First-principles data

WMn2AlB4 (tungsten manganese aluminum boride) (Pmmm, orthorhombic) by hybrid DFT (HSE06) (remark: doubtful: it includes the strain energy of another functional's geometry) -> formation enthalpy -0.11 eV atom⁻¹
La4Ni6Pt2SiGe7 (I-42m, tetragonal) by r²SCAN+rVV10 -> formation enthalpy -0.81 eV atom⁻¹
1T-tin diselenide by MACE-MPA-0 (machine-learned potential) (remark: doubtful: it includes the strain energy of another functional's geometry) -> formation enthalpy -0.35 eV atom⁻¹; vs experiment: formation enthalpy = -120 kJ/mol (298 K, thermochemical tables)
Ca4As2BrI (R-3m, rhombohedral) by DFT (PBEsol) -> formation enthalpy -1.56 eV atom⁻¹
CuAsSe4 (C2/m) by vdW-DF-cx -> formation enthalpy -0.01 eV atom⁻¹
Cu2HgSiO4 (Pmn21, orthorhombic) by DFT (r2SCAN) -> formation enthalpy -1.34 eV atom⁻¹
intermetallic Hf2ZrCo2Ga6 (Pmmn, orthorhombic) by DFT (PBE) -> formation enthalpy -0.45 eV atom⁻¹
Ga6Al2Se5S3 (P3m1, trigonal) by rev-vdW-DF2 -> formation enthalpy -0.68 eV atom⁻¹
intermetallic Ti2RuNiBi2 (I-42d, tetragonal) by DFT (r2SCAN) -> formation enthalpy -0.36 eV atom⁻¹
intermetallic Mn3Pt2Pd5 (P4/mmm, tetragonal) by PET-OMat-S (machine-learned potential) -> formation enthalpy -0.18 eV atom⁻¹
W4S2Te3Se3 (Pm, monoclinic) by r²SCAN+rVV10 -> formation enthalpy -0.47 eV atom⁻¹
NaCl-type indium phosphide by WC -> formation enthalpy -0.03 eV atom⁻¹; vs experiment: InP (F-43m): formation enthalpy = -88.7 kJ/mol (298 K)